## rhombohedral perovskite BiAlO3, Au-for-Al substitution, 1 in 8
DD-RSH-CAM results
remark: doubtful
theoretical maximum gap around the Fermi energy: 3.523 eV

## ordered Ga0.625Al0.375As [P-4m2], Sn-for-Ga substitution (site 2 of 2), 1 in 20
PBEsol results
theoretical maximum gap around the Fermi energy: 0.792 eV
theoretical energy separation between the highest filled and lowest empty states: 0.000 eV

## two-layer pseudowollastonite (CaSiO3) [C2/c]
r2SCAN0 results
theoretical maximum gap around the Fermi energy: 7.601 eV
theoretical energy separation between the highest filled and lowest empty states: 7.601 eV

## Ba3Tb2O5Cl2 [I4/mmm]
PBEsol+SOC results
theoretical maximum gap around the Fermi energy: 2.314 eV
theoretical energy separation between the highest filled and lowest empty states: 0.114 eV

## rock-salt baria, Ce-for-Ba substitution, 6.25% Ce
PBEsol results
remark: doubtful: the moment doesn't fit the electron count, so bands are partly filled on this k-mesh
theoretical maximum gap around the Fermi energy: 1.758 eV
theoretical energy separation between the highest filled and lowest empty states: 0.000 eV
experimental value: undoped BaO (Fm-3m): band gap = 4.2 eV (single crystal)

## ordered BaSe0.5Te0.5 [R-3m], Sb-for-Te substitution, 1 in 7
PBEsol+D3 results
theoretical maximum gap around the Fermi energy: 1.553 eV
theoretical energy separation between the highest filled and lowest empty states: 0.000 eV

## Ga2Al2TeSe3 [P3m1], neutral Al monovacancy (site 2 of 4), 48-atom cell
HSE06+D3(BJ) results
theoretical maximum gap around the Fermi energy: 1.088 eV
theoretical energy separation between the highest filled and lowest empty states: 0.000 eV

## WMo3S3Se5 [P1]
SCAN results
theoretical maximum gap around the Fermi energy: 1.094 eV
theoretical energy separation between the highest filled and lowest empty states: 1.094 eV

## Ag3BrI2 [Cm]
DD-r2SCANH results
theoretical maximum gap around the Fermi energy: 3.200 eV
theoretical energy separation between the highest filled and lowest empty states: 3.200 eV

## RuTlF6 [R-3], Ir-for-Ru substitution, 1 in 4
PBEsol results
remark: doubtful
theoretical maximum gap around the Fermi energy: 0.505 eV
theoretical energy separation between the highest filled and lowest empty states: 0.000 eV

## copper(I) chromite (CuCrO2) [Cmcm], Pb-for-Cu substitution, 1 in 8
HSE06 results
remark: doubtful
theoretical maximum gap around the Fermi energy: 0.876 eV
total spin moment ms of the cell: 0.000 μB
highest spin magnetic moment among all atomic sites: 2.831 μB
experimental value: undoped CuCrO2 (R-3m): band gap = 3.2 eV

## ZrMoO5 [C2/c], H-for-O substitution (site 2 of 3), 1 in 20
r2SCAN results
theoretical maximum gap around the Fermi energy: 1.990 eV
theoretical energy separation between the highest filled and lowest empty states: 0.882 eV

## ordered In0.5Ga0.5N [Amm2], neutral Ga monovacancy (site 1 of 2), 32-atom cell
HISS results
theoretical maximum gap around the Fermi energy: 1.222 eV
theoretical energy separation between the highest filled and lowest empty states: 1.222 eV
total spin moment ms of the cell: 3 μB
highest spin magnetic moment among all atomic sites: 0.739 μB
experimental value: In0.5Ga0.5N (alloy, wurtzite, P63mc): band gap = 1.75 eV (film, 295 K, optical absorption)

## ordered In0.5Al0.5S [Pnma], neutral antisite Al on the In sublattice, 32-atom cell
B3LYP results
theoretical maximum gap around the Fermi energy: 1.849 eV
theoretical energy separation between the highest filled and lowest empty states: 1.849 eV

## ordered AlP0.875As0.125 [Amm2], Ga-for-Al substitution (site 6 of 6), 1 in 16
HSE06 results
theoretical maximum gap around the Fermi energy: 2.149 eV
theoretical energy separation between the highest filled and lowest empty states: 2.149 eV

## ordered Ba0.25Sr0.75S [Cmmm], P-for-S substitution (next to 1 Ba and 5 Sr), 1 in 16
PBE0-1/3 results
remark: doubtful
theoretical maximum gap around the Fermi energy: 2.630 eV